According to evGW0, Bi₂Cs₃I₆Cl₃ (P-3m1) (on the r2SCAN+rVV10 structure) has a theoretical band gap of 3.64 eV. In the lab, it shows a band gap of 2.07 eV. According to vdW-DF-cx, Ba3Ta2Se9 (P21/c) has a theoretical band gap of 1.09 eV. Measurements on it find a band gap of 1.6 eV (monoclinic Ba3TM2Se9 type, powder, 298 K, UV-vis diffuse reflectance). According to BLYP, α-tin (Fd-3m) has a volume of 39.5 Å³/atom. In the lab, it shows a volume of 34.19 Å³/atom (diffraction). According to OFR2, Cd₄P₂I₃ (Pbca) has an energy of formation of -0.40 eV/atom. At the DFT (r2SCAN) level, Tl2Hg3Se4 (C2/c) shows a lattice constant a of 12.269 Å, a lattice constant b of 6.964 Å, a lattice constant c of 13.664 Å and a cell angle β of 115.64 degrees. At the DFT (PBE) level, chalcopyrite cadmium germanium phosphide (remark: of the electrons alone, at long wavelengths) shows a refractive index of 3.60 and a birefringence of 0.0718. As measured, it has a refractive index of 3.15 (chalcopyrite, at 10600 nm) and a size of the birefringence of 0.0551 (at 850 nm, optically positive, prism). According to revPBE+D3, BN (F-43m) has an elastic constant C33 of 795 GPa, an elastic constant C44 of 465 GPa and an elastic constant C66 of 465 GPa. When it is measured, the C44 is 480 GPa (cubic). At the DFT (PBEsol) level, potassium trimolybdate (C2/c) shows a static permittivity of 9.7. In the lab, it shows a static permittivity of 5.6 (ceramic, microwave frequency, sintered at 520 °C).